At the BLYP level, NbNiCuIn in F-43m shows a bulk elastic modulus of 149 GPa.
At the LDA level, cubic nickel digermanide (NiGe2) in Fm-3m shows a wavenumber of the lowest-lying optical phonon at the Brillouin zone centre (negative if imaginary) of 185.2 cm⁻¹.
At the PBEsol level, SrBaTi2N4 in P4mm (remark: without LO-TO splitting) shows a highest-frequency Γ mode without LO–TO splitting of 796 cm⁻¹.
At the LDA level, Sc3Co2Ga in P4/mmm (-3.6% uniaxial strain along [001], other dimensions held) shows a magnetization M of 0.07 Bohr magnetons per atom.
At the PBEsol level, WC-type NbN in P-6m2 shows an electronic density of states near the Fermi level (within about 0.2 eV) of 0.124 states/eV per atom, an intraband plasma frequency ω_p (isotropic average) of 1.694 eV, an intraband plasma frequency ω_p (E ∥ c) of 1.411 eV, a mean ρ_0 × λ over crystal directions of 55.39 10⁻¹⁶ Ω m², a basal-plane ρλ of 49.11 10⁻¹⁶ Ω m² and a ρλ product along [001] of 74.44 10⁻¹⁶ Ω m². In experiments on NbN (Fm-3m), the plasma energy is 9.15 eV (film, Drude-Lorentz fit to a published dielectric function) and the plasma energy is 7.17 eV (film, 295 K, Drude-Lorentz fit to published optical spectra).
According to r2SCAN, cubic SnGaCo in F-43m has an electronic density of states near the Fermi level (within about 0.2 eV) of 0.640 states/eV per atom, an average Fermi velocity of 6.291 10⁵ m/s, an intraband plasma frequency ω_p (isotropic average) of 6.383 eV and a mean ρ_0 × λ over crystal directions of 7.968 10⁻¹⁶ Ω m².
At the HISS level, In3Se2 in C2/m shows a V/N of 27.0 Å3/atom.
According to r2SCAN-L, tetragonal Cd2AsCl in I-42d has a calculated minimum direct band gap of 0.840 eV.
According to MACE-MPA-0 (machine-learned potential), NbNi5 in Cmmm has a V/N of 12.0 Å3/atom.
According to HSE06, NaAlSiSe4 in I-4 (on the lattice of AgAlSiSe4) has a calculated minimum direct band gap of 3.856 eV.
At the mBEEF level, orthorhombic Al2Ga2N3As in Cmm2 shows a V/N of 13.4 Å3/atom.
At the HSE06 level, A15 AuTa3 shows an electronic density of states near the Fermi level (within about 0.2 eV) of 1.091 states/eV per atom.